Calculated properties

Crystal  Symmetry  System  expt.  Theory  Remark  Result
monoclinic GeSi3H2Br2  Pm, #6  -  -  r2SCAN+rVV10  -  atomic volume 21.9 Å3/atom
orthorhombic Gd2HfO5  Pnma, #62  -  -  r2SCAN  -  bulk modulus K 129 GPa
triclinic K3AgMg4(AsO4)4·4H2O  P1, #1  -  -  HSE06  -  calculated band gap 4.59 eV
triclinic V19S36  P1, #1  -  -  r2SCAN  -  mass density 3.49 g/cm3; formation energy with respect to competing phases 25 meV/atom; energy of cohesion 4.61 eV/atom
orthorhombic TaW2Mo  Immm, #71  isolated Cu solute atom  -  r2SCAN  -  ΔH_sol(Cu) 1.85 eV; solution energy of Cu at the solubility limit 1.85 eV; change in crystal volume on incorporating a single copper impurity -2.6 Å^3; ΔH_sol(saturation) − ΔH_sol(elemental reference) 0.00 eV
tetragonal LiY2AgTe4  P-4, #81  -  -  r2SCAN+rVV10  -  mass density 5.62 g/cm3; formation energy with respect to competing phases 30 meV/atom; energy of cohesion 4.21 eV/atom
(10-11) rhombohedral AgCd26Se26At surface  R3m, #160  -  -  r2SCAN  -  surface energy σ 0.50 J/m²
Ga10Si2O19  Cmc21  (001) surface  -  r2SCAN  may be polar  surface energy σ 1.28 J/m²
rhombohedral Ta3C2  R-3m, #166  -  -  r2SCAN  -  heat of formation -0.70 eV/atom
Ni2Si3  P63/mmc  neutral Ni vacancy, Ni-rich  -  r2SCAN  -  formation enthalpy 2.22 eV
ilmenite-type NaNbO3  R-3  -  NaNbO3 (Pbcm): smallest direct gap = 4.45 eV (295 K, spectroscopic ellipsometry), optical gap = 3.5 eV (at an unstated temperature, by electron energy-loss spectroscopy, on a polycrystal)  HSE06  -  calculated minimum direct energy gap 5.66 eV; calculated energy gap including spin-orbit interaction 5.66 eV
(1 1 0) tetragonal Cu3Al2 surface  I4/mmm, #139  -  -  r2SCAN  -  vacuum work function 4.67 eV
TlHf4N6  Cmcm  -  -  a learned potential, on a structure that the potential relaxed and DFT didn't  -  V_MLIP (MLIP-relaxed geometry, not DFT-relaxed) 12.85 Å3/atom; ΔEf with both energy and relaxation from an ML potential instead of DFT -1.290 eV/atom; ML-potential decomposition energy (negative if stable, structure relaxed by the potential and not by DFT) 230 meV/atom
rhombohedral NiSnO3  R32, #155  -  -  HSE06  -  magnetic moment 0.00 μ_B/atom
CuPdSi2O6  Pmma  -  -  r2SCAN+U+rVV10  -  site magnetic moment (max.) 0.74 Bohr magnetons; spontaneous magnetization 0.00 T; E(lowest non-FM order) − E(FM) -1 meV per magnetic atom
CaBi2O6  P-31m  -  -  HSE06  -  calculated minimum direct energy gap 2.83 eV
trigonal BaSr2La2YTe6  P-3m1, #164  -  -  r2SCAN+rVV10  -  magnetic moment 0.00 μ_B/atom
tetragonal Hf4Ti10N15  P4/n, #85  -  -  r2SCAN  -  mass density 7.67 g/cm3; formation energy with respect to competing phases 37 meV/atom; energy of cohesion 6.86 eV/atom; DOS at EF 0.32 per eV per atom
tetragonal Sr3Ru4O16  P-4, #81  -  -  r2SCAN  the magnetic order is undecided  site magnetic moment (max.) 0.79 Bohr magnetons; spontaneous magnetization 0.07 T; magnitude of the spin polarization at the Fermi level 99 %; E(lowest non-FM order) − E(FM) -4 meV per magnetic atom
orthorhombic MgCdAs4  F222, #22  -  -  r2SCAN  -  calculated minimum direct energy gap 1.18 eV
TlPt2Se3  P-3m1  -  -  r2SCAN+rVV10  -  rigidity modulus 24 GPa; modulus of elasticity in tension 60 GPa
hexagonal Zr3Ni2Si3  P-62m, #189  -  -  r2SCAN  -  heat of formation -0.71 eV/atom
Na4CaSc(PO4)3  R3c  -  -  a hybrid's calculation of manganese's light (HSE06 ΔSCF on r2SCAN+U's structure, scaled to measurement)  -  Mn²⁺ photoluminescence (PL) energy 2.03 eV
cubic ZrN  -  -  density = 7 g/cm³ (ceramic, true specific gravity)  PBEsol  -  mass density 7.41 g/cm3; formation energy with respect to competing phases -97 meV/atom; DOS at EF 0.33 per eV per atom
rhombohedral Ga10Se13  R3, #146  -  -  r2SCAN+rVV10  -  heat of formation -0.67 eV/atom
MnNi2  C2/m  (401) surface  -  r2SCAN  -  surface energy σ 2.15 J/m²
trigonal NiCo2MnNb2O9  P-3, #147  -  -  r2SCAN+rVV10  -  rigidity modulus 55 GPa; modulus of elasticity in tension 149 GPa
In6Sb2As3P  P1  -  -  r2SCAN+rVV10  -  atomic volume 29.6 Å3/atom
Co4Al3Si  P4/mmm  -  -  r2SCAN  -  mass density 6.45 g/cm3; formation energy with respect to competing phases 13 meV/atom; energy of cohesion 4.81 eV/atom; DOS at EF 0.29 per eV per atom
tetragonal ScCoPt5Sn  P4/mmm, #123  -  -  r2SCAN  -  mass density 15.96 g/cm3; energy of cohesion 5.76 eV/atom; DOS at EF 0.36 per eV per atom
Sc4RuBr6  Pbam  (210) surface  -  r2SCAN+rVV10  may be polar  surface energy σ 0.22 J/m²
Dy6Ni16Al7  Fm-3m  interstitial H  -  r2SCAN  4f moments left out  binding energy of an extra hydrogen atom to the host lattice 1.26 eV; relaxation volume of one H interstitial -3.6 Å^3; difference in total cell magnetic moment (with minus without one interstitial H atom) -0.70 Bohr magnetons